First-principles data

Formula, Symmetry, System, Method, Result, observed
WMoS4, P-3m1, -0.5% biaxial strain in the (0001) plane, r²SCAN+D3(BJ)+SOC, calculated bandgap energy 0.99 eV, "unstrained WMoS4 (alloy, P63/mmc): band gap = 1.4 eV (photoluminescence at ambient conditions)"
ordered InTe₀.₅Se₀.₅, -, 2D slab, PET-OMAD-S+D3(BJ) (machine-learned potential), ΔH_f -0.20 eV atom⁻¹, -
MnFeNi₂P₂, #31, +2% uniaxial strain along [100], PBEsol, net spin moment 0.50 μB/atom, -
Cu₂NI, #119, -, PBE, V/N 20.9 A^3/atom, -
AgMn₃NbO₆, #167, -, PBE+U, net spin moment 0.00 μB/atom, -
Zn₃SeTe₂, #119, +1.2% uniaxial strain along [001], rev-vdW-DF2, electron effective mass 0.08 m_0, -
B1 rubidium iodide, -, at 0.5 GPa, r²SCAN, V/N 48.7 A^3/atom, RbI (Fm-3m) at ambient pressure: volume = 49.21 Å³/atom (diffraction)
NiRu₃Si₈, #221, -, LAK, V/N 14.6 A^3/atom, -
ordered Hf₀.₂₅Zr₀.₇₅Si, #47, -, PBE, ΔH_f -0.55 eV atom⁻¹, -
AuPd₃, #166, -, EAM (force field), V/N 15.3 A^3/atom, -
magnesium iodide (MgI₂), #166, "+3% biaxial strain in the (0001) plane, other dimensions held", HSEsol, calculated bandgap energy 4.02 eV, -
AlB₇N₈, #8, at 1 GPa, PBE+D3(BJ), V/N 9.2 A^3/atom, -